Formula & Symmetry & expt. & Method & Remark & Result \\
\hline
CsMn(CN)$_{3}$ & No. 225 & - & DFT (r2SCAN) & - & net magnetic moment μ 0.00 Bohr magnetons per atom \\
Rb$_{2}$CoI$_{4}$ & No. 121 & - & r2SCAN+U+rVV10 & - & calculated smallest direct band-gap energy E$_{g}$,dir 2.73 eV \\
KCdInSb$_{2}$ & No. 119 & - & r2SCAN+rVV10 & - & crystal density 5.27 g/cm3; energy relative to competing phases 57 meV atom⁻¹; atomisation energy per atom 2.43 eV atom⁻¹; density of states at the Fermi energy 0.14 per eV per atom \\
GdScGe & No. 139 & - & DFT-PBE & - & enthalpy of formation -0.75 eV atom⁻¹ \\
BaCuBSe$_{3}$ & No. 31 & - & DFT (r2SCAN) & - & enthalpy of formation -0.88 eV atom⁻¹ \\
Tl$_{3}$TmTeSe$_{5}$ & No. 8 & - & r2SCAN+rVV10 & 4f moments left out & net magnetic moment μ 0.00 Bohr magnetons per atom \\
CsCuO & No. 63 & volume 25.60 Å³/atom (diffraction) & DFT (r2SCAN) & - & cell volume per atom 26.1 Å3/atom \\
B$_{2}$SO$_{6}$ & No. 122 & - & PBE0 & - & calculated smallest direct band-gap energy E$_{g}$,dir 9.41 eV; crystal density 2.77 g/cm3 \\
SrTc$_{2}$N$_{4}$ & No. 35 & - & hybrid DFT (HSE06) & - & calculated band gap 0.72 eV \\
NiSeS & P213 & - & DFT (r2SCAN) & - & enthalpy of formation -0.36 eV atom⁻¹ \\
NaZnSiO3(OH) & P212121 & - & r2SCAN+rVV10 & - & crystal density 3.18 g/cm3; energy relative to competing phases 47 meV atom⁻¹; atomisation energy per atom 4.81 eV atom⁻¹ \\
NiCrO(AsO$_{4}$) & No. 15 & - & DFT (r2SCAN) & - & cell volume per atom 11.4 Å3/atom \\